Computed values

Sr2OIBr [Ima2], +0.75% biaxial strain in the (100) plane by r²SCAN+SOC → computed E_gap 3.93 eV
B20 NiSi [P213], -3% biaxial strain in the (001) plane, other dimensions held by r²SCAN → computed E_gap 0.00 eV [observed: unstrained NiSi (Pnma): band gap 0 eV (a metal, no gap)]
Cd-Rh-Zn compound CdRh₂Zn [Fm3̄m, no. 225] by HSE06 → computed E_gap 0.00 eV
Y₃Au₃Ag₃Al₂Ga [Imm2, no. 44] by HSE06 → computed E_gap 0.00 eV